DFT results

compound, space group, system, method, remark, highest-frequency Γ mode without LO–TO splitting [cm-1], measured
Ba₂ZrSnO₆, "P4/mmm, No. 123", under biaxial strain of -2.4% in the (001) plane, DFT (PBEsol), without LO-TO splitting, 685, -
TiWSi4, F222, -, PET-MAD-S 1.6 (machine-learned potential), without LO-TO splitting, 438, -
K2BaGeO4, C2, on the lattice of K2PbGeO4, DFT (PBEsol), without LO-TO splitting, 701, -
Ge₅C₃, "P-43m, No. 215", +1% strain applied along the [001] axis, PET-OMat-S (machine-learned potential), without LO-TO splitting, 594, -
zinc-blende SiGe, -, -, DFT (PBE), without LO-TO splitting, 399, "Si0.5Ge0.5 (diamond-type random alloy, Fd-3m): highest zone-centre phonon = 490 cm⁻¹ (film, 300 K, Raman scattering)"
SnMgS₂, "P4mm, No. 99", -, rev-vdW-DF2, without LO-TO splitting, 366, -
CdCl₂, "R-3m, No. 166", sheared by +4.5% between the [1-100] and [0001] axes, PBEsol+D3(BJ), without LO-TO splitting, 238, -
LaTeCl, P4/nmm, -, DFT (r2SCAN), without LO-TO splitting, 236, -
Cu4As2Se, P-6m2, -, MACE-MPA-0 (machine-learned potential), without LO-TO splitting, 290, -
hexagonal-diamond Ge, -, +3% strain applied along the [11-20] axis, GFN1-xTB (tight binding), without LO-TO splitting, 227, "unstrained Ge (4-layer polytype, P63/mmc): highest zone-centre phonon = 299 cm⁻¹ (powder, Raman)"
rock-salt TaC, Fm-3m, -, DFT (PBE), without LO-TO splitting, 545, -
beta-Si₃N₄, "P6₃/m, No. 176", "+3.6% (0001) biaxial strain, out-of-plane dimension fixed", DFT (PBEsol), without LO-TO splitting, 957, unstrained Si3N4 (P63/m): highest zone-centre phonon = 1047 cm⁻¹ (Raman)
nitratine (NaNO3), R-3c, "-3% biaxial strain in the (0001) plane, other dimensions held", PET-MAD-S 1.6 (machine-learned potential), without LO-TO splitting, 1386, "NaNO3 (R-3c): highest zone-centre phonon = 1384 cm⁻¹ (powder, film, micro-Raman)"
SnGeTe₂, "Pm, No. 6", -, DFT (PBEsol), without LO-TO splitting, 123, -
Mg₂ZnCl₆, "C2/m, No. 12", -, MACE-MPA-0+D3(BJ) (machine-learned potential), without LO-TO splitting, 309, -
Ta₂As₃P, "Cm, No. 8", "uniaxial [001] strain of +2%, laterally clamped", DFT (PBEsol), without LO-TO splitting, 336, -
YCl, "P-3m1, No. 164", -, r²SCAN+D3(BJ), without LO-TO splitting, 280, -
anti-Ruddlesden-Popper Sr4P2O, I4/mmm, -, DFT (PBEsol), without LO-TO splitting, 380, -
α-Ga₂O₃, -, under biaxial strain of -1% in the (0001) plane, GFN1-xTB (tight binding), without LO-TO splitting, 545, "Ga2O3 (corundum, R-3c): highest zone-centre phonon = 686.7 cm⁻¹ (film, Raman scattering)"
KBaI2Br, P4/mmm, -, SevenNet-0 (machine-learned potential), without LO-TO splitting, 146, -
WC-type TaAs, -, -, optB88-vdW, without LO-TO splitting, 241, "TaAs (I41md): highest zone-centre phonon = 261 cm⁻¹ (at room temperature, by polarised Raman scattering, on a single crystal)"
InAlAsBi, "P3m1, No. 156", -, DFT (r2SCAN), without LO-TO splitting, 279, -
wurtzite BAs, P63mc, -, DFT (PBE), without LO-TO splitting, 685, "BAs (zinc blende, F-43m): highest zone-centre phonon = 698 cm⁻¹ (single crystal, 294 K, Raman spectroscopy)"
CuPt-ordered Ga₂PAs, "R3m, No. 160", +1.5% strain applied along the [11-20] axis, DFT (PBEsol), without LO-TO splitting, 356, -
W5Ge3Si7, Fmm2, -, PET-MAD-S 1.6 (machine-learned potential), without LO-TO splitting, 418, -
PtS₂, -, "2D form, under an in-plane biaxial strain of +2.4%", rSCAN, without LO-TO splitting, 326, -
PtCuAl, Imma, -, EAM (force field), doubtful: it relaxed to a cell whose proportions differ from the given one's by over 8%; without LO-TO splitting, 319, -
SiGe7, P-43m, +1% biaxial strain in the (110) plane, Tersoff (force field), without LO-TO splitting, 407, -
In₃ClBr₂, "P-6m2, No. 187", -, PET-OMat-S (machine-learned potential), without LO-TO splitting, 130, -
SnO, Pmn21, -0.5% biaxial strain in the (010) plane, PBE+D3(BJ), without LO-TO splitting, 462, -
YScGaN3, Imm2, -, DFT (LDA), without LO-TO splitting, 594, -
BaAl₂ZrO₆, "R32, No. 155", -, MACE-MPA-0 (machine-learned potential), without LO-TO splitting, 730, -